Simulation summary

At the HSE06 level, In₁₅FeP₁₆ (No. 217) shows a theoretical maximum gap around the Fermi energy of 1.266 eV, a theoretical occupied-unoccupied gap of 1.266 eV and a maximum site-projected spin moment of 3.841 μ_B. At the HSE06 level, a neutral Ra-on-Cd antisite in RaCdSbF (P4/nmm) (32-atom cell) shows a theoretical maximum gap around the Fermi energy of 1.050 eV and a theoretical occupied-unoccupied gap of 1.050 eV. At the rVV10 level, AlSBr (C2/m) shows a theoretical maximum gap around the Fermi energy of 3.034 eV and a theoretical occupied-unoccupied gap of 3.034 eV. At the HSE06 level, a neutral O vacancy (VO) in Ba₂ZnO₂Cl₂ (No. 12) (28-atom supercell) shows a theoretical maximum gap around the Fermi energy of 3.199 eV and a theoretical occupied-unoccupied gap of 3.199 eV. According to r2SCAN, N substituting for O (NO) in Rb₇Au₅O₂ (No. 71) (1/4 substitution) (remark: doubtful: the cells may differ in a second way, such as a distortion that only some of them made, so their differences needn't come from the stated change) has a theoretical maximum gap around the Fermi energy of 0.337 eV and a theoretical occupied-unoccupied gap of 0.337 eV. According to mBJ, Sr4Sn4O11 (Pm) has a theoretical maximum gap around the Fermi energy of 0.982 eV and a theoretical occupied-unoccupied gap of 0.805 eV. According to HSE06, Ge substituting for As (site 3 of 4) in InAl4PAs4 (R3m) (1 in 16) (remark: doubtful: the k-mesh, or the interpolation on it, may be too coarse) has a theoretical maximum gap around the Fermi energy of 1.371 eV, a net magnetic moment of the simulation cell (spin only) of 0.000 μ_B and a maximum site-projected spin moment of 0.000 μ_B. According to r²SCAN+D3(BJ), Si substituting for Sn (SiSn) in stannite Cu₂CdSnSe₄ (No. 121) (20% Si substitution) has a theoretical maximum gap around the Fermi energy of 0.353 eV and a theoretical occupied-unoccupied gap of 0.117 eV. In experiments on undoped Cu2CdSnSe4 (I-42m), the band gap is 0.96 eV. According to MS0, S substituting for Fe (SFe) in LiLa₂FeO₆ (No. 148) (1/4 substitution) (remark: not the ground state; doubtful) has a theoretical maximum gap around the Fermi energy of 0.741 eV. At the HSE06 level, Mg substituting for In (site 2 of 4) in In4AlAsSb4 (P1) (1 in 12) shows a theoretical maximum gap around the Fermi energy of 0.393 eV and a theoretical occupied-unoccupied gap of 0.000 eV. According to HSE06, Pt substituting for Li (PtLi) in FrLiPo (No. 129) (1/8 substitution) has a theoretical maximum gap around the Fermi energy of 0.748 eV, a theoretical occupied-unoccupied gap of 0.748 eV, a net magnetic moment of the simulation cell (spin only) of 1 μ_B and a maximum site-projected spin moment of 0.506 μ_B. According to PBEsol, a neutral Al vacancy (VAl) (site 1 of 3) in Ga₃Al₃PAs₅ (No. 6) (24-atom supercell) has a theoretical maximum gap around the Fermi energy of 0.923 eV and a theoretical occupied-unoccupied gap of 0.000 eV.